Calculated properties

compound  space group  case  method  remark  result  observed
ordered BeSiAs<sub>0.5</sub>P<sub>1.5</sub>  Pm, #6  -  r2SCAN  -  density 2.915 g/cm³; mean distance to the nearest neighbour 2.200 Å; lattice constant a 5.150 Å; lattice constant b 3.663 Å; lattice constant c 7.310 Å; β of the conventional cell 90.03 °  -
CsKCd2P2  P-3m1  -  HSE06  -  calculated band gap 1.01 eV  -
Pt<sub>3</sub>Ag<sub>2</sub>  -  (0001) film, about 12 Å thick, with Ni for the outermost Pt  HSE06  doubtful  work function 4.96 eV  -
MnAu<sub>3</sub>  I4/mmm, #139  -  PBEsol  -  net magnetic moment 1.06 μB/atom  -
Mo<sub>2</sub>RuAl<sub>5</sub>  P4/mmm, #123  Fe-for-Ru substitution, 1 in 4  HSE06  doubtful  net spin moment of the cell 0.701 μB  -
YNi<sub>2</sub>In  R-3m, #166  (11-20) surface plane, 6.6 Å film  r2SCAN  -  mean distance to the nearest neighbour 2.591 Å; distance between the film's outermost nuclei 4.535 Å; shortest distance between two atoms 2.497 Å  -
Rh<sub>2</sub>MnSe<sub>6</sub>  P-1, #2  -  PBEsol+DMFT  -  largest lasting moment of a d shell in the paramagnet 1.868 μB; largest instantaneous moment of a d shell 2.488 μB; mass enhancement of the quasiparticles 2.926  -
HfTa3V4C8  Pm  neutral C vacancy (site 7 of 8), 32-atom cell, from the pure elements  PBEsol  -  formation energy 0.19 eV  -
Sc<sub>5</sub>Rh<sub>4</sub>Sn  P4/mmm, #123  (110) surface plane, 8.9 Å film  PET-OMAD-S (machine-learned potential)  -  surface energy 1.45 J/m2  -
rhombohedral BaTiO3  R3m  Y substituting for Ba, 1 in 7  PBEsol  -  calculated widest gap near the Fermi level 2.080 eV; calculated gap between filled and empty levels 0.000 eV  undoped BaTiO3 (P4mm): band gap = 3.2 eV
TaV<sub>2</sub>Mn<sub>3</sub>  P4/mmm, #123  neutral vanadium-on-Mn antisite defect (next to 6 Mn and 8 V), 24-atom cell, from the pure elements  MACE-MPA-0 (machine-learned potential)  -  formation energy 0.60 eV  -
Rh<sub>5</sub>CuAl<sub>6</sub>  Immm, #71  (001) surface plane, 19.1 Å film  rev-vdW-DF2  -  work function 4.96 eV  -
FrRb<sub>2</sub>Br<sub>3</sub>  P-3m1, #164  (10-10) surface plane, 12.8 Å film  r2SCAN  -  electron affinity 1.48 eV  -
ScAgSe2  P212121  (100) surface, 6.0 Å film  HSE06  -  mean distance to the nearest neighbour 2.597 Å; distance between the film's outermost nuclei 4.418 Å; shortest distance between two atoms 2.546 Å  -
Cd<sub>2</sub>HgTe<sub>3</sub>  Cmc2<sub>1</sub>, #36  (110) surface plane, 13.8 Å film  rev-vdW-DF2  -  ionization energy 5.23 eV  -
21R-carborundum  R3m, #160  Bi-for-Si substitution (site 2 of 7), 14.3% Bi  r2SCAN+D4  -  calculated widest gap near the Fermi level 0.441 eV; calculated gap between filled and empty levels 0.000 eV  undoped SiC (21R, R3m): band gap = 2.86 eV (4.2 K, indirect, exciton gap (exciton binding energy not added))
ScPdNi2  P4/mmm  neutral Ni vacancy, 32-atom cell, from the pure elements  PBEsol  -  formation energy 1.24 eV  -
ZrNb<sub>3</sub>CN<sub>3</sub>  P3m1, #156  -  PET-OMat-S (machine-learned potential)  without LO-TO splitting  highest zone-center phonon frequency 674 cm-1  -
ScZr<sub>3</sub>Sn<sub>2</sub>  P-4m2, #115  Si-for-Sn substitution, 1 in 8  PET-OMat-S (machine-learned potential)  -  substitution energy -0.47 eV  -
MoNi<sub>5</sub>  F-43m, #216  Pb-for-Mo substitution, 1 in 4  HSE06  -  substitution energy 0.30 eV  -
Hf<sub>2</sub>Zr<sub>3</sub>N<sub>4</sub>  P-3m1, #164  -  PBEsol  -  lowest optical phonon at the zone centre (negative if imaginary) 44.88 cm⁻¹  -
BaMgCuAs<sub>2</sub>  I-4m2, #119  neutral missing Ba atom, 25-atom cell  PBEsol  -  density of states within about 0.4 eV of the Fermi level 0.507 states/eV per atom  -
barium magnesium tetrafluoride  Cmc2<sub>1</sub>, #36  (010) surface plane, 7.3 Å film  r2SCAN  -  calculated band gap 7.66 eV  bulk BaMgF4 (Cmc21): optical gap = 9.5 eV (absorption onset from transmission and excitation spectra)
Ru<sub>2</sub>NiCu  P4/mmm, #123  neutral missing Cu atom, 36-atom cell  r2SCAN  -  mean outward shift of the defect site's first shell of neighbours -0.050 Å; largest shift of a host atom 0.066 Å  -